Task: estimate the DFT (PBEsol) result for LiVSe2 (#160) (-0.75% isotropic strain within the (0001) plane).
Answer: hole effective mass m_h* harmonically averaged over directions 1.323 m_e, strain energy E_s 1.032 meV/atom and ⟨σ_∥⟩ (tension positive) -1.360 GPa

Q: What does r2SCAN meta-GGA give for Ba2CdN2 (I4/mmm) (remark: doubtful)?
A: The hole effective mass m_h* harmonically averaged over directions is 0.712 m_e.

Task: estimate the WC result for BaZn2O3 (Immm).
Answer: hole effective mass m_h* harmonically averaged over directions 0.873 m_e

Task: estimate the BLYP result for PbTl2MoWO8 (#160).
Answer: hole effective mass m_h* harmonically averaged over directions 1.404 m_e

Q: What does DFT (PBEsol) give for Bi12HfO20 (#197) (+1.2% isotropic strain within the (001) plane)?
A: The hole effective mass m_h* harmonically averaged over directions is 0.905 m_e, the strain energy E_s is 1.528 meV/atom and the ⟨σ_∥⟩ (tension positive) is 1.583 GPa.

Q: What does r²SCAN+D4 give for C8H6Se2 (#14)?
A: The hole effective mass m_h* harmonically averaged over directions is 2.387 m_e.

Task: estimate the DFT (PBEsol) result for YAuO2 (#194) (ε_[11-20] = +1.5%, uniaxial) (remark: doubtful).
Answer: hole effective mass m_h* harmonically averaged over directions 0.766 m_e

Task: estimate the MS2 result for Cs2AuH5 (I4mm) (-3% biaxial strain in the (001) plane).
Answer: hole effective mass m_h* harmonically averaged over directions 1.407 m_e, strain energy E_s 2.759 meV/atom and ⟨σ_∥⟩ (tension positive) -0.551 GPa

Task: estimate the r2SCAN meta-GGA result for chalcopyrite CuGaS2 (I-42d) (+0.75% uniaxial strain along [100]).
Answer: hole effective mass m_h* harmonically averaged over directions 0.464 m_e, strain energy E_s 0.189 meV/atom and uniaxial stress (+ tensile, − compressive) 0.509 GPa
Measurements on unstrained CuGaS2 (I-42d) find a hole mass of 0.69 m_e (single crystal, Hall-effect analysis).

Q: What does DFT (PBEsol) give for CaCdPH (P63mc) (+2% biaxial strain in the (0001) plane) (remark: doubtful: two programs disagree under PBEsol)?
A: The hole effective mass m_h* harmonically averaged over directions is 0.615 m_e.

Q: What does r²SCAN+D3(BJ) give for lutetium(III) sulfide (#166) (+2% isotropic strain within the (0001) plane)?
A: The hole effective mass m_h* harmonically averaged over directions is 0.837 m_e, the strain energy E_s is 7.229 meV/atom and the ⟨σ_∥⟩ (tension positive) is 2.497 GPa.

Q: What does r2SCAN meta-GGA give for HgCd3TeSe3 (R3m)?
A: The hole effective mass m_h* harmonically averaged over directions is 0.140 m_e.

Task: estimate the rVV10 result for CH4N2Se (#26) (strained +5.4% in shear between [100] and [001]) (remark: doubtful).
Answer: hole effective mass m_h* harmonically averaged over directions 1.046 m_e

Task: estimate the r²SCAN+D3(BJ) result for C6H6In2F2O4 (P-1) (at 2 GPa) (remark: doubtful).
Answer: hole effective mass m_h* harmonically averaged over directions 1.260 m_e

Q: What does DFT-LDA give for bismuth(III) telluride (#164) (-2% isotropic strain within the (0001) plane)?
A: The hole effective mass m_h* harmonically averaged over directions is 0.446 m_e.
When unstrained Bi2Te3 (R-3m) is measured, the hole mass is 0.21 m_e (300 K).

Task: estimate the r2SCAN meta-GGA result for Zr2Pd2InAs (#122).
Answer: hole effective mass m_h* harmonically averaged over directions 0.645 m_e, G_VRH 53.06 GPa, E_VRH 140.1 GPa, elastic modulus C11 186.4 GPa and elastic modulus C12 99.43 GPa